Computed values

Compound, Space group, System, Method, Remark, Result, observed
Mg10MnBi6Te2, P3m1, -, r2SCAN+rVV10, -, energy of formation -0.40 eV per atom, -
tetragonal Pt3Ni2, "P4/m, No. 83", -, "PBEsol, harmonic", -, "lowest optical phonon at Γ (negative if imaginary) by PBEsol 94 cm⁻¹; highest phonon at Γ without the LO shift by PBEsol 235 cm⁻¹; lowest phonon among the waves that double the cell (negative if imaginary) by PBEsol 58 cm⁻¹; most imaginary phonon (negative, or 0 if there is none) by PBEsol 0 cm⁻¹; top of the phonon spectrum by PBEsol 247 cm⁻¹; mean phonon frequency by PBEsol 152 cm⁻¹", -
tetragonal SrSiO3, "P4/mnc, No. 128", NM calculation, r2SCAN meta-GGA, -, computed least direct gap 4.15 eV, -
tetragonal SnZn3Ti2, "I4/mmm, No. 139", -, r2SCAN meta-GGA, -, largest atomic moment 0.71 μB; magnetisation 0.00 T; size of the spin polarisation at Fermi level 0.00 %; lead of parallel spins over the best other order -6 meV per magnetic atom, -
tetragonal Ir2NiFe(112) surface, "I-4m2, No. 119", -, r2SCAN meta-GGA, -, surface energy 2.19 J/m², -
cubic Sn, "Pm-3m, No. 221", NM calculation, r2SCAN meta-GGA, -, density 6.91 g/cm³; cohesive energy 3.12 eV/atom; states at Fermi level 0.545 per eV per atom, "Sn (A5, I41/amd): density 7.3 g/cm³ (298 K); Sn (I41/amd): cohesive energy 70 kcal/mol, or 3.04 eV per atom (298 K)"
hexagonal Ti2B2C, "P63/mmc, No. 194", -, r2SCAN meta-GGA, -, bulk modulus 255 GPa, -
lammerite (Cu3(AsO4)2), P21/c, -, PBE0, -, energy of formation -1.05 eV per atom, "formation enthalpy -1522.6 kJ/mol, or -1.2139 eV/atom (298 K)"
orthorhombic Fe2MnF8, "Cmmm, No. 65", -, HSE06 hybrid DFT, -, computed least direct gap 2.62 eV; density 3.53 g/cm³; energy above competing phases 18 meV/atom, -
orthorhombic Hf2CoLaN4, "Cmcm, No. 63", -, r2SCAN meta-GGA, the magnetic order is undecided, net moment 0.25 μB per atom, -
tetragonal AlInAg2Te4, "I-4, No. 82", -, r2SCAN+rVV10, -, net moment 0.00 μB per atom, -
kagome FeSn, P6/mmm, (0001) surface, r2SCAN meta-GGA, -, work function 4.68 eV, "FeSn (hexagonal kagome (alternating Fe3Sn and Sn2 layers), P6/mmm): work function 4.1 eV (film, (0001) face, secondary electron cut-off photoemission)"
MgC2, P42/mnm, -, r2SCAN meta-GGA, -, bulk modulus 83 GPa, -
tetragonal Bi5Ni2ScY2, "I-4m2, No. 119", -, r2SCAN+rVV10, -, volume 24.6 Å³ per atom, -
monoclinic SnTiY2O6, "P21/m, No. 11", -, r2SCAN+rVV10, -, energy of formation -3.24 eV per atom, -
hexagonal BeMn3Nb2, "P63/mmc, No. 194", -, r2SCAN meta-GGA, -, largest atomic moment 2.64 μB; magnetisation 0.00 T; size of the spin polarisation at Fermi level 0.00 %; lead of parallel spins over the best other order -179 meV per magnetic atom, -